Ba13Sn8Si6As22 (I-42m): calculated and measured properties

Volume. In the lab it is 29.01 Å³/atom (296 K, diffraction). Calculations give 29.18 Å³/atom with r2SCAN+rVV10.